Simulation summary

RbWN2 [Fd-3m] by PBEsol → volume 20.4 Å3/atom
YNb3O6 [P-62m] by r2SCAN → volume 12.8 Å3/atom
Pt7Sn3Se12 [P3m1] by HSE06 → volume 24.6 Å3/atom
Pt2CuAu [R-3m] by r2SCAN → volume 15.0 Å3/atom
GdN [Fm-3m] by r2SCAN → volume 15.4 Å3/atom [expt.: volume = 15.62 Å³/atom (diffraction)]
CaLa3Sb2 [I4mm] by PBEsol → volume 31.0 Å3/atom
ErNb4C5 [R-3m] by PBEsol → volume 11.6 Å3/atom
Cu3Zr5Te12 [P-3m1] by PBEsol → volume 26.8 Å3/atom
cubic perovskite rubidium magnesium fluoride by r²SCAN+rVV10 → volume 13.2 Å3/atom
Ho2Zr2O7 [Fd-3m] by r2SCAN → volume 12.9 Å3/atom
Rb2YbBeI6 [Cmc21] by r2SCAN → volume 44.2 Å3/atom
Sn2ClF3 [P213] by r2SCAN → volume 20.0 Å3/atom [expt.: Sn2ClF3 (P212121): volume = 20.39 Å³/atom (diffraction)]
LuCo3B2 [P6/mmm] by PBEsol → volume 10.3 Å3/atom [expt.: volume = 10.77 Å³/atom (diffraction)]
LuHfIr2 [Fm-3m] by PBEsol → volume 17.6 Å3/atom
Ce2BiON [I-4m2] by r2SCAN → volume 21.3 Å3/atom
LiDyPdBi [F-43m] by r2SCAN → volume 20.3 Å3/atom
Tl2MnVI6 [Fm-3m] by r²SCAN+rVV10 → volume 35.9 Å3/atom
InCl [Fm-3m] by optB86b-vdW → volume 31.9 Å3/atom [expt.: InCl (P213): volume = 29.56 Å³/atom (diffraction)]
TiTe (titanium monotelluride) [P63/mmc] by r²SCAN+rVV10 → volume 22.7 Å3/atom [expt.: volume = 20.34 Å³/atom (diffraction)]
Cu2Al3 [P-3m1] by r²SCAN+rVV10 → volume 14.4 Å3/atom
Li5OBr3 [P4/mmm] by r2SCAN → volume 16.8 Å3/atom
SnAs2Se4 [R-3m] by r²SCAN+rVV10 → volume 24.0 Å3/atom
pyrostilpnite (silver thioantimonite) by r2SCAN → volume 22.2 Å3/atom [expt.: volume = 21.49 Å³/atom (diffraction)]
Zn4SbPI2 [I-4] by r²SCAN+rVV10 → volume 27.8 Å3/atom